Crystal & Symmetry & Case & experiment & Method & Remark & Result \\
\hline
monoclinic ZnB₁₂O₁₄(OH)₁₀ & #14 & based on the r²SCAN-rVV10 crystal structure & - & HSE06 & - & calculated energy band gap 7.94 eV \\
TbB4 & P4/mbm & - & - & rVV10 & - & C33 425 GPa; C44 112 GPa; C66 132 GPa \\
monoclinic Na₂CdSnS₄ & #5 & - & - & r2SCAN & - & formation energy per atom -0.96 eV atom⁻¹ \\
szomolnokite (FeSO₄·H₂O) & - & - & volume 10.10 Å³/atom (113 K, diffraction) & PBEsol & - & V/N 10.1 Å³/atom \\
γ-CsPbI₃ & #62 & - & a = 10.455, b = 4.801, c = 17.773 Å (powder X-ray diffraction, on the paper's own axes) & optB86b-vdW & - & lattice parameter a 9.137 Å; cell parameter along the b axis 12.490 Å; cell parameter along the c axis 8.150 Å \\
tetragonal NdB₄ & #127 & - & formation enthalpy -266 kJ/mol (give or take 0.016, at 298 K) & revPBE & - & formation energy per atom -0.55 eV atom⁻¹ \\
C15 NbCr2 & Fd-3m & - & bulk modulus 229.4 GPa (experiment quoted from Chu et al. 1995) & RPBE & - & bulk elastic modulus 217 GPa \\
monoclinic Tl₂Hg₃S₄ & #15 & - & - & HSE06+D3 & - & lattice parameter a 11.376 Å; cell parameter along the b axis 6.695 Å; cell parameter along the c axis 12.816 Å; crystallographic angle β 114.75 ° \\
monoclinic NaNiO₂ & - & - & a = 5.321, b = 2.844, c = 5.582 Å (powder diffraction, on the paper's own axes) & PBE & - & lattice parameter a 5.479 Å; cell parameter along the b axis 2.857 Å; cell parameter along the c axis 5.621 Å; crystallographic angle β 111.37 ° \\
rhombohedral perovskite CsGeBr₃ & - & based on the r²SCAN-rVV10 crystal structure & - & HSE06 & - & calculated energy band gap 1.53 eV \\
orthorhombic Cs₂CdGe₃S₈ & #19 & - & a = 7.419, b = 12.51, c = 17.084 Å (293 K, diffraction, on the paper's own axes) & PBEsol & - & lattice parameter a 7.411 Å; cell parameter along the b axis 12.733 Å; cell parameter along the c axis 17.000 Å \\
orthorhombic BaY₂ZnO₅ & #62 & - & - & HSE06+D3 & - & ε_inf 3.97 \\
tetragonal LuAu₂ & #139 & - & a = 3.623, c = 8.875 Å (MoSi2 type) & LDA & - & lattice parameter a 3.578 Å; cell parameter along the c axis 8.753 Å \\
orthorhombic BaFeF₄ & #36 & - & - & r2SCAN+rVV10 & in its own antiferromagnetic order & magnetization M 0.00 μ_B/atom \\
tetragonal Cs₂Ag₂TiS₄ & #132 & - & a = 6.024, c = 13.566 Å (153 K, X-ray diffraction) & AM05 & - & lattice parameter a 5.976 Å; cell parameter along the c axis 13.822 Å \\
pyrite-type SiP₂ & - & - & volume 15.36 Å³/atom (diffraction) & PBE+D3 & - & V/N 15.2 Å³/atom \\
triclinic Tl₄Ta₂S₁₁ & #2 & - & - & HSE06 & - & formation energy per atom -0.65 eV atom⁻¹ \\
tetragonal Sr₂ZnSn₂OS₆ & #113 & - & - & BLYP & - & V/N 27.0 Å³/atom \\
zinc-blende BeTe & - & - & electronic permittivity 7 (zinc blende, 298 K, infrared reflection) & RPBE & - & ε_inf 7.30 \\
Mn2Al3Si3O11(OH)3 & P21/m & - & - & LDA & - & spin moment per Mn atom 4.05 Bohr magnetons \\
orthorhombic Ga₂Sn₂S₅ & #33 & - & - & revPBE+D3 & - & formation energy per atom -0.65 eV atom⁻¹ \\
Ag3VO4 & C2/c & - & - & HSEsol & - & calculated energy band gap 2.11 eV \\
CdCl2-type NiI₂ & - & at the r2SCAN+U+rVV10 geometry & - & r2SCAN+U+rVV10 with independent particles and HSE06's gap & - & ε_inf 5.69 \\
KNbO3 & Pm-3m & - & a = 4.02 Å (E2_1 (perovskite type)) & LAK & - & lattice parameter a 4.019 Å \\